Computed values

## zinc-blende NbN (No. 216)
PBE results
volume per atom: 13.5 Å3/atom
experimental value: NbN (Fm-3m): volume = 10.57 Å³/atom (diffraction)